Computed values

Compound & Symmetry & Functional & Formation energy [eV per atom] & expt. \\
\hline
BaTh2As3 & P-3m1 & r²SCAN & -1.59 & - \\
SnGeS2 & P2/m & rev-vdW-DF2 & -0.41 & - \\
ZrMoRu2As2 & P21/m & r²SCAN & -0.57 & - \\
SrRhGe & Pnma & r²SCAN & -0.71 & - \\
ThCuGe & P6$_{3}$/mmc & r²SCAN & -0.68 & - \\
Rb3MoO4(OH) & C2 & r²SCAN & -1.99 & - \\
Cs2Mg2(SO4)3 & P213 & r2SCAN+rVV10 & -2.17 & - \\
ScRh$_{2}$Ge & I4/mmm & r²SCAN & -0.91 & - \\
EuNi$_{2}$Ge$_{2}$ & I4/mmm & r²SCAN & -0.60 & - \\
Zn$_{3}$S$_{2}$F$_{2}$ & P4$_{2}$/nmc & r2SCAN+rVV10 & -1.63 & - \\
Li5O2(OH) & P21/m & r²SCAN & -1.84 & - \\
TiW$_{3}$ & Immm & r²SCAN & -0.06 & - \\
Pt$_{3}$Pb$_{2}$ & P$\bar{3}$m1 & r2SCAN+rVV10 & -0.11 & - \\
CsTh$_{2}$Pa$_{2}$As$_{5}$ & R$\bar{3}$m & PBE & -1.04 & - \\
cubic perovskite LaCoO$_{3}$ & - & r2SCAN+U & -2.50 & LaCoO3 (R-3c): formation enthalpy -1232 kJ/mol (powder, 298.15 K, acid solution calorimetry) \\
Hf$_{2}$GaSb$_{3}$ & P$\bar{4}$m2 & r²SCAN & -0.51 & - \\
IrSnSb & P2/m & r²SCAN & -0.24 & - \\
LaThN$_{2}$ & R$\bar{3}$m & PBE & -1.47 & - \\
Mg$_{3}$Al$_{2}$O$_{6}$ & C2/m & r²SCAN & -3.05 & - \\
YRh$_{2}$B$_{2}$C & I4/mmm & r²SCAN & -0.67 & - \\
HgInIO$_{6}$ & P321 & HSE06+D3 & -0.69 & - \\
Ir$_{3}$Zn & R$\bar{3}$m & r²SCAN & -0.07 & - \\
Na$_{2}$ZnS$_{2}$ & Ibam & r2SCAN+rVV10 & -1.18 & - \\
Hf$_{2}$Ga$_{3}$Sb & Cmcm & r²SCAN & -0.48 & - \\